r²SCAN run on La6Zn5Bi (Cmmm, orthorhombic) finished: magnetic moment = 0.00 μB/atom
r²SCAN run on FePt2 (P-62m) finished: magnetic moment = 1.34 μB/atom
r²SCAN run on Zr3CoCu2 (Cmmm, orthorhombic) finished: magnetic moment = 0.06 μB/atom
r²SCAN run on ScCo2B2C (I4/mmm, tetragonal) finished: magnetic moment = 0.00 μB/atom
r²SCAN run on V3Cr3Ga2 (R32, rhombohedral) finished: magnetic moment = 0.19 μB/atom
r²SCAN run on ScZrIn (P63/mmc, hexagonal) finished: magnetic moment = 0.00 μB/atom
r²SCAN run on Ba2GaNpO6 (Fm-3m) finished: magnetic moment = 0.20 μB/atom
r²SCAN run on Ba3CaLa2Cu6O13 (Cm, monoclinic) finished: magnetic moment = 0.00 μB/atom
r²SCAN+U+rVV10 run on CsBiCuBr6 (P1) finished: magnetic moment = 0.11 μB/atom
r²SCAN run on TiCrGaC (P-3m1, trigonal) finished: magnetic moment = 0.00 μB/atom
r²SCAN run on EuSiN2 (I-42d, tetragonal) finished: magnetic moment = 1.75 μB/atom
r²SCAN run on BaMnNiAs2 (I-4m2, tetragonal) finished: magnetic moment = 0.60 μB/atom
r²SCAN run on Y6Ir2O (P21/c, monoclinic) finished: magnetic moment = 0.04 μB/atom
r²SCAN+U+rVV10 run on KFe3Cl8 (C2/m, monoclinic) finished: magnetic moment = 0.42 μB/atom
r²SCAN+U+rVV10 run on vanadium triiodide (C2/c, monoclinic) finished: magnetic moment = 0.00 μB/atom [measured: VI3 (R-3): saturation moment per atom = 0.3 μB (magnetization)]
r²SCAN run on SrAmO4 (Pbcm, orthorhombic) finished: magnetic moment = 0.50 μB/atom